Computed values

With DFT (PBE), we obtain for InGaSe3 [P63/mmc] a D_calc of 5.413 g/cm3, a ⟨dNN⟩ of 2.627 Å, a cell length a of 4.255 Å, a unit-cell parameter c of 16.49 Å and an average first-shell bond length around the Se site of 2.710 Å.

Experiment gives unstrained WP (Pnma) a volume of 14.39 Å³/atom (diffraction). With PET-OMat-S (machine-learned potential), we obtain for tungsten phosphide (WP) [P-6m2] ((0001)-plane biaxial strain: -3%) a mean atomic volume of 14.0 Å³ per atom.

Calculations on PbSrPt2O6 [P-6m2] with hybrid DFT (HSE06) yield a calculated E_gap of 2.42 eV.

Calculations on CuIn [R-3m] with DFT (PBE) yield a density of electronic states g(E) within roughly 0.2 eV on either side of the Fermi level of 0.376 states/eV per atom and a Fermi velocity averaged over the Fermi surface of 11.87 10⁵ m/s.

Calculations on WMoN2 [Cc] with DFT (PBE) yield a density of electronic states g(E) within roughly 0.4 eV on either side of the Fermi level of 0.351 states/eV per atom.

With PET-OMAD-S+D3(BJ) (machine-learned potential), we obtain for In3GaSe3S [P3m1] (remark: without LO-TO splitting) a top zone-centre optical mode of 283 cm⁻¹.

With r2SCAN+rVV10, we obtain for Ba2CeWS6 [P4/mmm] (remark: doubtful: it includes the strain energy of another functional's geometry) a formation energy per atom of -1.64 eV per atom.

Calculations on Al4Zr2C5 [R-3m] ((0001)-plane biaxial strain: +1.5%) with DFT (r2SCAN) yield a cell length a of 3.391 Å, a unit-cell parameter c of 40.76 Å, a D_calc of 4.301 g/cm3, a ⟨dNN⟩ of 2.103 Å, a shortest bond length from Al to its first coordination sphere of 1.933 Å and a maximum first-shell bond length around aluminum of 2.152 Å.